Sb3As (R3m) by PW91 => calculated Eg 0.00 eV
FeB (Pnma), (001) surface, 4.0 Å film by PBEsol => density of electronic states g(E) within roughly 0.2 eV on either side of the Fermi level 0.413 states/eV per atom, spin polarization around the Fermi energy -34.52 %, maximum site-projected spin moment 2.306 μ_B
(10-10)-oriented Ta2V3Si surface (P63/mmc), 4.3-Å-thick slab by PBE => density of electronic states g(E) within roughly 0.2 eV on either side of the Fermi level 1.538 states/eV per atom
(110)-oriented cubic ZnS surface, 5.7-Å-thick slab by PBEsol => VBM depth below vacuum 5.99 eV; vs observed: ionisation energy = 7.5 eV ((110) face, photoemission)
ScAlO3 (R3c) by PBE => bulk modulus 182 GPa; vs observed: ScAlO3 (orthorhombic perovskite, Pnma): bulk modulus = 218 GPa (298 K)
ordered RuCl1.5Br1.5 (Amm2), Pb substitutional on Ru, substituted fraction x = 1/8 by rVV10 => lattice constant a 6.169 Å, b lattice parameter 10.79 Å, lattice constant c 6.231 Å, average bond length at the dopant site (6 nearest neighbors) 2.910 Å, change in average atomic volume 5.182 %
Si4GeC3 (P-43m), N substitutional on Ge, substituted fraction x = 1/4 by PBE => density of electronic states g(E) within roughly 0.4 eV on either side of the Fermi level 0.051 states/eV per atom
(001)-oriented orthorhombic NaBF4 surface, 6.9-Å-thick slab by PBE+D3(BJ) => VBM depth below vacuum 9.20 eV
ScAlAs2 (R-3m), S substitutional on As, doped with 7.14% sulfur by optB86b-vdW => density of electronic states g(E) within roughly 0.4 eV on either side of the Fermi level 0.250 states/eV per atom
PdNiGe (P4/nmm) by PET-MAD-S 1.6 (machine-learned potential) => mean atomic volume 13.5 Å³ per atom
Cd6Se5Te (P1), neutral Se vacancy (site 5 of 5), 24-atom cell, from the pure elements by MACE-MPA-0 (machine-learned potential) => formation energy 2.71 eV
Mn2Al5 (P4/mbm) by MS2 (remark: doubtful: it includes the strain energy of another functional's geometry) => formation enthalpy -0.20 eV per atom
TiTaCN (R3m), O substitutional on N, doped with 14.3% oxygen by r2SCAN (remark: doubtful: the average over energy may be far from the value at the Fermi level itself, and can even change the other way) => density of electronic states g(E) within roughly 0.4 eV on either side of the Fermi level 0.330 states/eV per atom
InGa7As7Se (P1), dopant pair: middle by PBEsol => calculated E_LUMO − E_HOMO 0.000 eV
HfZrSi2O8 (I-4m2), neutral Si vacancy (site 2 of 2), periodic cell with 36 atoms by PBE => average nearest-neighbor outward relaxation at the defect site 0.075 Å, greatest distance moved by any host atom 0.102 Å
ordered In1.5Al0.5O3 (R3), neutral In vacancy (site 3 of 3), 40-atom supercell, elemental reference states by r2SCAN (remark: doubtful: it includes the strain energy of another functional's geometry) => formation energy 8.52 eV